Simulation summary

When HfNF (P21/c) is calculated with DFT-HSE06, the magnetic moment is 0.00 μ_B/atom. When ThSnPo (I4/mmm) is calculated with DFT-PBEsol, the electron–phonon coupling constant times mean square phonon energy is 20 meV² and the electron-phonon-coupling-weighted log-average phonon energy is 10.9 meV. When the potassium sodium hydride KNa2H3 (P-3m1) is calculated with the Bethe-Salpeter equation (on r2SCAN's bands), the Eb^BSE (lowest singlet exciton) is 0.943 eV, the energy offset ΔE of the lowest optically bright exciton from the lowest singlet state is 0.000 meV, the energy difference ΔE between the first non-dark singlet state and the lowest singlet state is 0.000 meV, the total oscillator strength f_tot of the first bright exciton is 4.67 per nm³, the oscillator strength of the first bright exciton along its strongest polarization direction is 7.0 per nm³ and the E(S1) − E(T1) is 355.4 meV. When Ra3Ba3Sb2N2 (P-6m2) is calculated with r2SCAN+rVV10, the Fröhlich energy-loss rate per hot electron is 2.323 eV/ps, the Fröhlich phonon emission time of a hot electron is 9.9 fs, the hot-electron mass is 0.505 m_e, the hot-hole cooling rate due to polar phonons is 2.170 eV/ps, the inverse POP emission rate of hot holes is 10.4 fs and the hot-hole mass is 0.518 m_e. We ran DFT-HSE06 on the potassium zinc phosphide KZn4P3 (R-3m) and found that its theoretical direct band gap is 1.41 eV. When sudovikovite (PtSe2) is calculated with isotropic Eliashberg theory in PBEsol, the superconducting transition temperature from isotropic Eliashberg theory is 0.0 K. When the potassium vanadium molybdenum oxide KVMoO6 (Pnma) is calculated with DFT-HSE06, the theoretical direct band gap is 4.46 eV. We ran DFT-r2SCAN on the magnesium gold phosphide MgAu2P4 (I41/a) and found that its cell volume per atom is 22.2 Å³/atom. We ran DD-r2SCANH with spin-orbit coupling on PbSeO4 (I41/a) and found that its theoretical bandgap energy is 5.17 eV. As measured, PbSeO4 (P21/c) has a band gap of 4.3 eV (powder, diffuse reflectance). We ran r2SCAN+rVV10 on Nd4CN3 (Pm-3m) (remark: 4f moments left out) and found that its magnetic moment is 0.00 μ_B/atom. When the vanadium iron hydride V3Fe5H (P4/mmm) is calculated with DFT-r2SCAN, the root mean square Fermi velocity is 3.01 10⁵ m/s and the ω_p²(majority spin) − ω_p²(minority spin) is -0.4 eV². We ran r2SCAN with spin-orbit coupling on Tl3AsS3 (R3m) and found that its VB-edge spin splitting Δv from r2SCAN is 0.000 meV, its valence-band-edge Rashba constant calculated with r²SCAN is 0.03 eV Å, its CB-edge spin splitting Δc from r2SCAN is 5 meV, its r2SCAN Rashba coefficient αR at the CBM is 0.21 eV Å and its r²SCAN single-axis weight of the spin polarisation at the bottom of the conduction band is 50 %. We ran DFT-r2SCAN on the manganese hafnium nitride MnHfN2 (I41/amd) and found that its incompressibility is 196 GPa. We ran r2SCAN+rVV10 on RbTl2BS3 (P21) and found that its magnetic moment is 0.00 μ_B/atom. When the lutetium copper telluride LuCuTe2 (P3m1) (temperature: 600, doping: 20) is calculated with r2SCAN's bands with HSE06's correction to the gap (with spin-orbit coupling), the theoretical bandgap including spin-orbit coupling (negative if the bands overlap) is 0.98 eV. We ran an optimally tuned hybrid (PBE-based) on K2CdCl2F2 (I4/mmm) and found that its tuned fraction of short-range exact exchange is 48.6 % and its spread of the WF selected for tuning is 1.45 Å². We ran DFT-r2SCAN on the scandium cadmium tin carbide Sc2Cd6SnC (R3m) and found that its cell volume per atom is 20.9 Å³/atom. We ran DFT-r2SCAN on LaCu3Al2 (Cmmm) and found that its crystallographic density Dx is 6.30 g/cm³, its signed distance to the hull of all other phases (positive above) is -6 meV atom⁻¹, its E_coh is 4.20 eV atom⁻¹ and its density of states at the Fermi energy is 0.42 per eV per atom. We ran DFT-r2SCAN on KSeCN (R3m) and found that its optical permittivity ε_opt is 2.79. When NaZnSb (P4/nmm) (element: Zn) is calculated with r2SCAN+rVV10, the Vzz(Zn) is -1.51 10²¹ V/m², the field-gradient asymmetry (Vxx − Vyy)/Vzz at the Zn nucleus is 0.00, the quadrupole coupling constant of ⁶⁷Zn is 4.45 MHz and the highest zero-field nuclear quadrupole resonance (NQR) frequency of Zn-67 is 1.33 MHz. We ran DFT-r2SCAN on Ba2MnZn2As2O2 (I4/mmm) and found that its theoretical bandgap energy is 0.00 eV. We ran DFT-r2SCAN on InCl (P63mc) and found that its magnetic moment is 0.00 μ_B/atom. We ran r2SCAN+rVV10 on Zr3Te (I-4) and found that its magnetic moment is 0.00 μ_B/atom. We ran DFT-r2SCAN on Y2Mo3Sn4 (Immm) (remark: the magnetic order is undecided) and found that its magnetic moment is 0.10 μ_B/atom.